DFT results

zinc-blende BeS [No. 216], biaxially strained by +1% in the (110) plane / DSH / theoretical Eg (direct) 7.214 eV
ZnP2 [Pna21] / HSE06 / theoretical Eg (direct) 2.562 eV; vs observed: ZnP2 (P43212): smallest direct gap = 2.46 eV (at an unstated temperature)